ThCr2Si2-type LaCo$_{2}$P$_{2}$ [I4/mmm, #139] | DFT (LDA) | density of electronic states g(E) within roughly 0.2 eV on either side of the Fermi level 0.741 states/eV per atom | spin polarization P close to the Fermi level 36.77 % | maximum site-projected spin moment 0.423 μB; vs experiment: ordered moment 0.46 μB (single crystal, for Co, 2 K, spontaneous magnetisation per Co)
Nb7 Ru1(100) slab [I4/mmm, #139], 9.1 Å film | DFT (r2SCAN) | density of electronic states g(E) within roughly 0.2 eV on either side of the Fermi level 0.942 states/eV per atom
CoPtNi3 [I4mm], (110) surface, 7.3 Å film | DFT-PBEsol | density of electronic states g(E) within roughly 0.2 eV on either side of the Fermi level 1.434 states/eV per atom | spin polarization P close to the Fermi level -68.40 % | maximum site-projected spin moment 1.935 μB
Li1 O6 Ru1 Sr2(100) slab [I4/m, #87], 8.2 Å film | hybrid DFT (HSE06) | density of electronic states g(E) within roughly 0.2 eV on either side of the Fermi level 0.156 states/eV per atom | spin polarization P close to the Fermi level 100 % | maximum site-projected spin moment 1.201 μB
V2Fe [P-3m1], (11-20) surface, 8.1 Å film | HISS | density of electronic states g(E) within roughly 0.2 eV on either side of the Fermi level 0.446 states/eV per atom
C2 Hf1 Ta1(110) slab [P4/nmm, #129], 4.5 Å film | DFT-PBEsol | density of electronic states g(E) within roughly 0.2 eV on either side of the Fermi level 0.330 states/eV per atom
Pd2 Ru1 Sc3(101) slab [P4/mmm, #123], 9.2 Å film | DFT (r2SCAN) | density of electronic states g(E) within roughly 0.2 eV on either side of the Fermi level 0.604 states/eV per atom
Co5 Cu1 Ti4(110) slab [P4/mmm, #123], 8.4 Å film | r2SCAN+rVV10 | density of electronic states g(E) within roughly 0.2 eV on either side of the Fermi level 0.694 states/eV per atom
Hf3 Pd2 Ru1, slab model of the (110) surface, about 9 Å thick | DFT (LDA) | density of electronic states g(E) within roughly 0.2 eV on either side of the Fermi level 0.730 states/eV per atom
Co1 Hf1 Rh1 Sc1 [F$\bar{4}$3m, #216] | hybrid DFT (HSE06) | density of electronic states g(E) within roughly 0.2 eV on either side of the Fermi level 0.302 states/eV per atom | spin polarization P close to the Fermi level 64.37 % | maximum site-projected spin moment 1.696 μB
In1 Pd4 Sb3, slab model of the (010) surface, about 11 Å thick (on the ordered crystal's own axes), with P for the outermost Sb | hybrid DFT (HSE06) | density of electronic states g(E) within roughly 0.2 eV on either side of the Fermi level 0.302 states/eV per atom
Pt1 Sr1 Zn1(11$\bar{2}$0) slab [P$\bar{6}$m2, #187], 6.5 Å film | HSE12s+SOC | density of electronic states g(E) within roughly 0.2 eV on either side of the Fermi level 0.365 states/eV per atom
Al4 Ni3 Ru1 [P4/mmm, #123] | N12 | density of electronic states g(E) within roughly 0.2 eV on either side of the Fermi level 0.484 states/eV per atom
In1 Rh2 Sn1 [I4/mmm, #139] | rev-vdW-DF2 | density of electronic states g(E) within roughly 0.2 eV on either side of the Fermi level 0.497 states/eV per atom | average electron speed at the Fermi level 4.844 10⁵ m/s
As1 Pd4(001) slab [P$\bar{4}$2$_{1}$c, #114], 8.5 Å film | DFT-PBEsol | density of electronic states g(E) within roughly 0.2 eV on either side of the Fermi level 0.687 states/eV per atom
Ga2 Ti2 Y1(100) slab [I4/mmm, #139], 6.0 Å film | DFT-PBEsol | density of electronic states g(E) within roughly 0.2 eV on either side of the Fermi level 1.310 states/eV per atom | spin polarization P close to the Fermi level 11.55 % | maximum site-projected spin moment 0.963 μB